Calculated properties

| crystal | space group | experiment | functional | result |
|---|---|---|---|---|
| GaCsS2-mC16 | - | - | MACE-MPA-0 (machine-learned potential) | formation energy -1.1 eV per atom |
| AgAsO3 | C2/m | AgAsO3 (Pca21): volume = 13.57 Å³/atom (diffraction) | r2SCAN-L | volume 12 Å³ per atom |
| ZnBaSi | P-6m2 | - | optB88-vdW | density of states within about 0.2 eV of the Fermi level 0.513 states/eV per atom; mean Fermi velocity 1.937 10⁵ m/s |
| PbHgTeSe | Cm | - | B1WC | computed band gap 1.4 eV |